Simulation summary

According to r2SCAN, monoclinic Co₃Ni₅Ge₈ (space group No. 6) has an a-axis length of 7.883 Å, a unit cell dimension b of 3.393 Å and a unit-cell parameter c of 7.887 Å. At the r2SCAN level, rhombohedral MgIr₂Zn₆ (space group No. 166) shows an a-axis length of 7.328 Å, a unit-cell parameter c of 8.086 Å, a density of 10.61 g/cc, a nearest-neighbor distance averaged over all atoms of 2.479 Å and a shortest interatomic distance of 2.409 Å. At the vdW-DF-cx level, tetragonal Pb₄ZnCdSn₂Te₈ (space group No. 139) (remark: doubtful: the cell and its end members may not have kept one structure) shows a ΔH_mix relative to Pb₂CdSnTe₄ (P4/mmm) and Pb₂ZnSnTe₄ (P4/mmm) of -0.737 meV atom⁻¹. At the HSE06+D3(BJ) level, antimony-site lead (site 3 of 4) in triclinic antimony(III) sulfide (space group No. 2) (1 in 16) (remark: doubtful: the cells may differ in a second way, such as a distortion that only some of them made, so their differences needn't come from the stated change) shows a calculated maximum bandgap in the neighbourhood of the Fermi energy of 1.900 eV. Experimentally, undoped Sb2S3 (orthorhombic stibnite, Pnma) has a band gap of 1.7 eV (single crystal, optical absorption). At the HISS level, RbKMoCl4Br2 (space group C2) shows a mean atomic volume of 30 Å^3/atom. At the PBEsol level, Sn substituting for In (6-fold site) in InSe (space group Pmmn) (1 in 12) shows a ΔE_sub of 0.0 eV. At the PET-OMat-S (machine-learned potential) level, the (010) surface of AgTl2CrCl6 (space group C2/m) (13.8 Å film) shows a γ_surf of 0.1 J/m2. At the HSE06 level, tetragonal TaAl₆ (space group No. 139) (remark: doubtful: it includes the strain energy of another functional's geometry) shows an E_form of -0.1 eV atom⁻¹.